DFT results

| compound | symmetry | experiment | functional | mean atomic volume [Å³/atom] |
|---|---|---|---|---|
| LiScSiO4 | Cmcm | LiScSiO4 (Pnma): volume = 10.70 Å³/atom (diffraction) | DFT (PBE) | 10.7 |